DFT results

| formula | symmetry | case | theory | remark | result | expt. |
|---|---|---|---|---|---|---|
| CrTe2 | Pa-3 | - | DFT (r2SCAN) | - | theoretical density 6.721 g/cm³; average nearest-neighbour interatomic distance 2.776 Å; lattice parameter along the a axis 6.721 Å; average nearest-neighbor distance at the 4-coordinate Te site 2.841 Å | - |
| In2Al5As7 | R3m | - | PET-MAD-S 1.6 (machine-learned potential) | without LO-TO splitting | ω_max(Γ) 383 1/cm | - |
| anatase-type ZrO2 | I41/amd | 8 GPa | DFT (PBEsol) | without LO-TO splitting | ω_max(Γ) 655 1/cm | ZrO2 (monoclinic, P21/c) at ambient pressure: highest zone-centre phonon = 753 cm⁻¹ (powder, Raman spectroscopy) |
| Lu2Ga | I4/mmm | - | DFT (PBEsol) | - | resistivity ρ at 300 K 40.6 micro-ohm cm | - |